Simulation summary

According to HSE06 hybrid DFT, Sr₂MnO₃F (P4/nmm, No. 129) has a volume of 13.7 Å³ per atom.
According to r2SCAN+U, Li13Co6RuO20 (Cm) has a volume of 8.1 Å³ per atom.
At the r2SCAN meta-GGA level, Cs₂MgSi₄ (F4̄3m, No. 216) shows a volume of 30.7 Å³ per atom.
At the r2SCAN+U level, Li₄UO₅ (I4/m, No. 87) shows a volume of 9.9 Å³ per atom.
At the HSE06 hybrid DFT level, Lu₁₀O₁₁(SeO₃)₄ (P1, No. 1) shows a volume of 14.0 Å³ per atom.
At the r2SCAN meta-GGA level, LiY₂CuSe₄ (P3m1, No. 156) shows a volume of 24.2 Å³ per atom.
According to r2SCAN meta-GGA, LiSc2CoSi2 (P-62m) (no spin) has a volume of 15.7 Å³ per atom.
According to DFT (PBE), CaW2O7 (R-3m) has a volume of 25.6 Å³ per atom.
According to DFT (PBE), Sc₃Pt₅ (P4/mmm, No. 123) has a volume of 16.9 Å³ per atom.
At the r2SCAN meta-GGA level, ordered Mg₀.₅Zn₀.₅MnCo₂ (P4/mmm, No. 123) shows a volume of 12.2 Å³ per atom.
According to r2SCAN meta-GGA, LaMn2AcO6 (R32) has a volume of 12.2 Å³ per atom.
At the r2SCAN meta-GGA level, ordered Cs₀.₅Na₀.₅Mn₂P₂ (P3̄m1, No. 164) shows a volume of 21.6 Å³ per atom.
At the r2SCAN meta-GGA level, NaTlCl₂ (R3̄m, No. 166) shows a volume of 27.2 Å³ per atom.
At the HSEsol level, Ba₂NCl (R3̄m, No. 166) shows a volume of 26.7 Å³ per atom.
According to r2SCAN meta-GGA, Pd₆GeSi₂ (P6̄2m, No. 189) has a volume of 14.5 Å³ per atom.
According to r2SCAN+U, Mn₂V₅O₈ (C2, No. 5) has a volume of 10.8 Å³ per atom.
At the r2SCAN meta-GGA level, TlBiF4 (P-1) shows a volume of 16.3 Å³ per atom.
According to r2SCAN meta-GGA, Li₂AuSn₂ (I4₁/amd, No. 141) has a volume of 21.4 Å³ per atom.
According to r2SCAN+rVV10, BiZnO₂I (Amm2, No. 38) has a volume of 19.4 Å³ per atom.
According to r2SCAN+rVV10, CaMg₂N₂ (P3̄m1, No. 164) has a volume of 13.0 Å³ per atom.
According to DFT (PBE), LiBaP (P6₃/mmc, No. 194) has a volume of 25.6 Å³ per atom.
According to r2SCAN meta-GGA, AgNO₃ (Pnma, No. 62) has a volume of 12.9 Å³ per atom. Measurements on AgNO3 (Pbca) find a volume of 12.97 Å³/atom (diffraction).
At the r2SCAN meta-GGA level, ScVFeSi2 (C2/m) (no spin) shows a volume of 14.2 Å³ per atom.
At the r2SCAN+rVV10 level, CuNbI₆ (Amm2, No. 38) shows a volume of 36.1 Å³ per atom.
At the HSE06 hybrid DFT level, Ba₂ZnTeO₆ (R3̄m, No. 166) shows a volume of 14.1 Å³ per atom.
According to r2SCAN meta-GGA, Mg₅Ag (R32, No. 155) has a volume of 20.7 Å³ per atom.
According to r2SCAN+rVV10, RbCuSb2Te4 (P21/m) has a volume of 32.7 Å³ per atom.
At the r2SCAN meta-GGA level, ordered K₀.₅Li₀.₅F (C2/c, No. 15) shows a volume of 14.1 Å³ per atom.
According to r2SCAN meta-GGA, MgBe₂Sb₂ (P3̄m1, No. 164) has a volume of 20.3 Å³ per atom.
At the r2SCAN meta-GGA level, Na₃FeF₆ (P2₁/c, No. 14) shows a volume of 12.3 Å³ per atom. In experiments on Na3FeF6 (P21), the volume is 12.60 Å³/atom (diffraction).
According to r2SCAN+rVV10, NaVF6 (R-3) has a volume of 11.8 Å³ per atom.
According to r2SCAN+rVV10, Bi₂Sc₂Hf₃S₁₂ (C2/m, No. 12) has a volume of 23.9 Å³ per atom.